DFT results

[WC] Ce₃InO [Pm3̄m, No. 221]: calculated bandgap energy = 0.00 eV
[PW91] RbLuSeTe [Pmm2, No. 25], at the lattice parameters of CsLuSeTe: calculated bandgap energy = 1.46 eV
[DFT-LDA] Hg₆S₂Se₃Te [P3m1, No. 156], (0001) plane strained biaxially by -1%: calculated bandgap energy = 0.00 eV
[PW91] TlPbClI₂ [P4/mmm, No. 123], pressure: 3 GPa: calculated bandgap energy = 0.51 eV
[PBE0@PBE] Al₅BN₆ [R3, No. 146], (0001) plane strained biaxially by +1%: calculated bandgap energy = 6.24 eV
[DFT (PBEsol)] ordered PtGe₀.₅Si₀.₅ [Pmc2₁, No. 26], +1.6% [100] uniaxial strain, lateral dimensions fixed: calculated bandgap energy = 0.00 eV
[GW (G0W0@PBEsol)] Al4SeS3 [Pm]: calculated bandgap energy = 2.72 eV
[DFT (PBE)] CuZnSe2 [R3m], -2% biaxial strain in the (0001) plane: calculated bandgap energy = 0.00 eV
[DFT (PBE)] NbTi₃Si₄ [Pmmm, No. 47], +2.4% biaxial (001) strain at constant perpendicular cell length: calculated bandgap energy = 0.00 eV
[PBE+D3] epsilon-bismuth oxide [Pccn, No. 56], (100) plane strained biaxially by -0.5%: calculated bandgap energy = 2.26 eV; vs experimental value: unstrained Bi2O3 (α, P21/c): band gap 2.84 eV (powder)
[HSE06@PBE] lanthanum yttrium oxide [P3m1, No. 156]: calculated bandgap energy = 5.93 eV
[SCAN] BiGaSe2Te, sheet: calculated bandgap energy = 0.51 eV
[PBE+rVV10L] ordered CdW₀.₅Mo₀.₅O₄ [P2, No. 3]: calculated bandgap energy = 2.48 eV
[DFT-LDA] CoPd3 [P4/mmm], at 16 GPa: calculated bandgap energy = 0.00 eV
[DFT-LDA] B20 cobalt monogermanide [P2₁3, No. 198], pressure: 8 GPa: calculated bandgap energy = 0.00 eV; vs experimental value: CoGe (P213) at ambient pressure: band gap 0 eV (metallic, no gap)
[DFT (PBEsol)] InBa₂NbO₆ [P4/mmm, No. 123] (remark: doubtful: the gap is so narrow that the bands may be crossed or inverted): calculated bandgap energy = 0.04 eV